DFT results

ZnRh2Sc3 [#123]
functional: MS-PBEl
density of states within about 0.2 eV of the Fermi energy: 0.418 states/eV per atom

WMo3S8 [P-6m2]
functional: r2SCAN+D3(BJ)
a: 3.168 Å
c-axis length: 24.73 Å
theoretical density: 5.625 g cm⁻³
mean nearest-neighbor separation: 2.401 Å

LiMgPdSn-type CoFeCrGe
functional: HISS
computed band gap: 0.0 eV

stannite SnCu2BeSe4
functional: MS-PBEl
remark: doubtful: it includes the strain energy of another functional's geometry
heat of formation: -0.3 eV atom⁻¹

Hf3CN2 [#189]
functional: r²SCAN
heat of formation: -1.1 eV atom⁻¹

HfNb3S6 [R-3]
functional: MACE-MPA-0 (machine-learned potential)
remark: without LO-TO splitting
highest phonon wavenumber at q = 0 (without LO–TO splitting): 358 cm-1

AlCoSi [#11]
functional: PBEsol+DMFT
largest persistent d-electron local moment in the paramagnet: 0.095 μB
maximum instantaneous local moment of a d shell: 1.295 μB
quasiparticle mass enhancement: 1.170

Hf6N2O [#162], at 2.5 GPa
functional: r²SCAN
dilatation ΔV/V: -1.283 %

Zr3S3Se2Te [#8], ε_biax = +1.5% in the (001) plane
functional: rVV10
frequency of the lowest Γ-point optical mode (negative values denote imaginary frequencies): 53.18 cm-1

Pd8Co [#139]
functional: HISS
density of states within about 0.2 eV of the Fermi energy: 0.384 states/eV per atom
electron spin polarization in an energy window around EF: -56.54 %
highest spin moment of any atom: 2.634 μB

Au5Al3 [P4/mmm]
functional: LDA
density of states within about 0.2 eV of the Fermi energy: 0.263 states/eV per atom

AlCoNiTi [#216]
functional: PET-OMat-S (machine-learned potential)
volume per atom: 13 Å³ per atom

CaYIrRh3 [R3m]
functional: PBEsol
longitudinal sound speed in the polycrystalline material: 5.096 km s⁻¹
polycrystalline shear wave velocity: 2.629 km s⁻¹
Debye temperature (elastic): 339.2 K

Ag2La [#139]
functional: PBEsol
density of states within about 0.2 eV of the Fermi energy: 0.662 states/eV per atom
Fermi-surface average of vF: 4.805 10⁵ m/s
arithmetic mean of the Voigt and Reuss shear moduli: 17.40 GPa
E_Hill: 48.22 GPa
C11: 70.95 GPa
C12: 64.00 GPa

Fe2NiPd [Cmmm]
functional: HSE06
frequency of the lowest Γ-point optical mode (negative values denote imaginary frequencies): 69.70 cm-1

Ca2SeTe [R3m]
functional: AM05
computed direct band gap: 2.310 eV

SnHgPbS3 [#156]
functional: MACE-MPA-0 (machine-learned potential)
volume per atom: 24 Å³ per atom

Ga2Co3Ge2 [#71]
functional: HSE06
heat of formation: 0.0 eV atom⁻¹

FeB-type TiSi
functional: revTPSS
density of states within about 0.2 eV of the Fermi energy: 0.288 states/eV per atom

SnInAg [#46]
functional: TPSS
density of states within about 0.4 eV of the Fermi energy: 0.400 states/eV per atom

AlPd [#166]
functional: vdW-DF2
density of states within about 0.4 eV of the Fermi energy: 0.342 states/eV per atom

Ba6SnS8 [Fm-3m]
functional: PBEsol+D3
computed band gap: 1.1 eV

η-AuSn4 [Ccce]
functional: MACE-MPA-0 (machine-learned potential)
volume per atom: 26 Å³ per atom
measured: AuSn4 (Aea2): volume = 24.84 Å³/atom (diffraction)

MnFe3Al2 [Cmmm]
functional: optB86b-vdW+SOC
magnetic moment: 0.3 Bohr magnetons per atom